Computed values

[r2SCAN+SOC] Cs2ZnTiTe4 (cesium zinc titanium telluride) (space group I-42m): V/N = 37.8 Å³/atom
[DFT-PBEsol] Re3Si4 (rhenium silicide) (space group I4/mmm): V/N = 13.0 Å³/atom
[DFT-PBEsol] CrP2 (chromium phosphide) (space group P63/mmc): V/N = 14.0 Å³/atom
[r2SCAN+rVV10] Al2InP3 (aluminum indium phosphide) (space group P6322), -2.4% (10-10) biaxial strain: V/N = 17.3 Å³/atom
[HISS+SOC] IrPtGeSi (space group Pmn21): V/N = 14.9 Å³/atom
[r2SCAN+rVV10] intermetallic Rh2CoAl3 (space group P4/mmm): V/N = 12.5 Å³/atom
[HSE03] GaAl3P2Bi2 (space group R3m): V/N = 25.9 Å³/atom
[hybrid DFT (HSE06)] Pb3Zn2Se2Te3 (space group R3m): V/N = 35.6 Å³/atom
[SCAN+rVV10] InGaAs2 (space group Cm): V/N = 25.1 Å³/atom
[DFT-PBEsol] intermetallic TiTa2W3 (space group P4/mmm): V/N = 16.2 Å³/atom
[DFT (r2SCAN)] intermetallic Ti2Cr (space group Cmcm), -0.5% (001) biaxial strain: V/N = 15.0 Å³/atom
[r2SCAN+rVV10] SnBi4S7 (space group P-3m1), +2.4% uniaxial strain along [11-20]: V/N = 26.0 Å³/atom
[PET-MAD-S 1.6+D3(BJ) (machine-learned potential)] Mg2Cd3S3Se2 (space group R3m), +1.5% (0001) biaxial strain: V/N = 25.7 Å³/atom
[DFT (r2SCAN)] intermetallic CaScZn4 (space group Pmmm), +2% (001) biaxial strain: V/N = 19.4 Å³/atom
[vdW-DF-cx] NaGaH4 (space group F-43m): V/N = 13.6 Å³/atom [observed: NaGaH4 (Cmcm): volume 13.32 Å³/atom (diffraction)]
[DFT (r2SCAN)] MgCd4Te3S2 (space group Cm): V/N = 30.6 Å³/atom
[MACE-MPA-0 (machine-learned potential)] Al4N3P (space group P3m1), pressure: 3 GPa: V/N = 12.6 Å³/atom
[hybrid DFT (HSE06)] CdHg3Te4 (cadmium mercury telluride) (space group I-42m): V/N = 35.3 Å³/atom
[AM05] intermetallic Pt7Au (space group Fm-3m): V/N = 15.1 Å³/atom
[DFT-PBEsol] AlB2P2Sb (space group P3m1): V/N = 16.6 Å³/atom
[HISS+SOC] Zn2Ge2P3Sb (space group C2): V/N = 21.6 Å³/atom
[rev-vdW-DF2] intermetallic SrPt2GaAl (space group I-4m2): V/N = 20.0 Å³/atom
[DFT (r2SCAN)] Ca2IrCuC (calcium iridium copper carbide) (space group P4/mmm): V/N = 19.6 Å³/atom
[DFT (r2SCAN)] intermetallic Ru3TiAl2 (space group P-3m1): V/N = 13.7 Å³/atom
[PET-MAD-S 1.6+D3(BJ) (machine-learned potential)] Sr2SBr2 (space group C2/m): V/N = 32.3 Å³/atom
[DFT (r2SCAN)] AlB3P2As2 (space group P3m1): V/N = 14.6 Å³/atom
[DFT-PBEsol] PbCdSn2Se4 (lead cadmium tin selenide) (space group Pmmm): V/N = 25.8 Å³/atom
[PET-OMAD-S (machine-learned potential)] In2Ga2PSb3 (space group P3m1), ε_[0001] = -1.6%, uniaxial: V/N = 29.1 Å³/atom
[MACE-MPA-0 (machine-learned potential)] LaRh2Li4 (space group I4/mmm): V/N = 16.6 Å³/atom
[DFT (r2SCAN)] Cs2TlCl3 (cesium thallium chloride) (space group Immm), -0.75% (001) biaxial strain: V/N = 39.2 Å³/atom
[AM05] NaBa2AgBr6 (sodium barium silver bromide) (space group R3), pressure: 2 GPa (remark: doubtful: it relaxed to a cell whose proportions differ from the given one's by over 8%): V/N = 31.1 Å³/atom
[DFT-PBEsol] intermetallic CdZnPb2Bi4 (space group I-4): V/N = 37.1 Å³/atom